Simulation summary

Task: estimate the PET-OMat-S (machine-learned potential) result for Hg2 Mg2 Te5 Zn1 (Cm).
Answer: E_f -0.50 eV per atom

Q: What does PET-MAD-S 1.6 (machine-learned potential) give for a two-dimensional crystal of S4 Sn1 Ta1 (P2/m) (1-layer slab) (remark: doubtful: it includes the strain energy of another functional's geometry)?
A: The E_f is -0.82 eV per atom.

Task: estimate the DFT-PBE result for a neutral vacant niobium site (site 1 of 2) in Hf3 N6 Nb2 Zr1 (P3m1) (36 atoms per supercell, pure elements as reference).
Answer: E_form 0.52 eV

Q: What does DFT (LDA) give for a neutral O interstitial in Al3PAs2 (P3m1) (36-atom cell)?
A: The maximum change in position of a host atom is 0.510 Å.

Task: estimate the DFT-PBEsol result for V₂AlC MAX phase (P6₃/mmc).
Answer: E_f -0.58 eV per atom
Experimentally, V2AlC (P63/mmc) has a formation enthalpy of -188 kJ/mol (give or take 0.037, at 298 K, from a reaction's equilibrium temperature).

Task: estimate the r²SCAN+rVV10 result for a two-dimensional crystal of Janus PtSSe (3L) (remark: doubtful).
Answer: work function φ 4.48 eV

Task: estimate the revPBE result for TiVC2 (R-3m).
Answer: DOS near EF (about ±0.4 eV) 0.401 states/eV per atom

Task: estimate the SCAN result for Hf4 Sn1 Tl2 (Cmmm) (remark: doubtful: it includes the strain energy of another functional's geometry).
Answer: alloy formation enthalpy from the P6/mmm parent compounds Hf₄Tl₃ and Hf₄Sn₃ -15.67 meV atom⁻¹

Task: estimate the PET-OMat-S (machine-learned potential) result for the (110) surface plane of zinc blende AlN (4.6 Å thick layer).
Answer: surface energy γ 2.35 J/m²

Task: estimate the DFT-PBEsol result for Co3 Ru1 (P6₃/mmc).
Answer: lattice constant a 5.020 Å, length of lattice vector c 4.006 Å, D_calc 10.56 g cm⁻³, mean nearest-neighbour (NN) spacing 2.464 Å and minimum atomic pair distance r_min 2.456 Å

Q: What does rVV10 give for Co substituting for Y in Ga3YN4 (P-43m) (1 in 4)?
A: The total magnetic moment per cell is 2 μB and the highest spin moment of any atom is 1.613 μB.

Q: What does DFT (r2SCAN) give for lanthanum replacing strontium in cubic SrTiO₃ (1/8 substitution) (remark: doubtful: the cell's symmetry or starting geometry may have kept it from a lower structure)?
A: The average distance from the dopant site to its 12 nearest neighbors is 2.723 Å.

Task: estimate the rev-vdW-DF2 result for the (010) surface plane of Al3 Ga1 (C2/m) (14.6 Å thick layer).
Answer: work function φ 4.31 eV

Task: estimate the DFT (LDA) result for a two-dimensional crystal of Hf1 S1 Se1 (P3̄m1) (1-layer slab) (remark: doubtful).
Answer: electron affinity χ 5.25 eV

Task: estimate the HSE06+D3(BJ) result for the (10-10) surface of wurtzite InAs (P63mc) (11.2 Å film).
Answer: calculated band gap 1.20 eV
Measurements on InAs (wurtzite, P63mc) find a band gap of 0.48 eV (nanostructure, 10 K, polarized photocurrent spectroscopy).

Task: estimate the DFT-PBEsol result for the (100) surface plane of Na1 Sb1 Zn1 (P4/nmm) (11.0 Å thick layer).
Answer: work function φ 3.55 eV